First-principles data

Y4Co4CuP8 in Amm2
functional: DFT-PBE
formation energy per atom: -0.95 eV per atom

B2 TiPt in Pm-3m
functional: DFT-PBEsol
formation energy per atom: -0.78 eV per atom

NiPt3Al6 in P3m1
functional: DFT-PBEsol
formation energy per atom: -0.90 eV per atom

BaSrHf2O6 in P4/mmm
functional: DFT-PBE
remark: doubtful
formation energy per atom: -3.38 eV per atom

MgZnO2 in I41/amd
functional: optB88-vdW
formation energy per atom: -2.49 eV per atom

CaPbZr2O6 in P4mm
functional: DFT-PBEsol
formation energy per atom: -2.93 eV per atom

LaGa2 in P6/mmm
functional: DFT-PBEsol
formation energy per atom: -0.73 eV per atom
lab value: formation enthalpy = -207.6 kJ/mol, or -0.7172 eV/atom (298 K, direct synthesis calorimetry)

Pb2ZrTiO6 in Amm2
functional: DFT-PBE
remark: doubtful: it includes the strain energy of another functional's geometry
formation energy per atom: -2.34 eV per atom

MgAl3B8 in Pmmm
functional: PET-MAD-S 1.6 (machine-learned potential)
formation energy per atom: -0.12 eV per atom

Cu2PbGeS4 in I-4
functional: PET-MAD-S 1.6 (machine-learned potential)
formation energy per atom: -0.38 eV per atom

LaIBr in P-3m1, P-3m1 order with 25% unlike pairs
functional: MACE-MPA-0 (machine-learned potential)
remark: doubtful: it includes the strain energy of another functional's geometry
formation energy per atom: -1.77 eV per atom

BaV2Sb2O7 in R32
functional: PBE+U
formation energy per atom: -2.29 eV per atom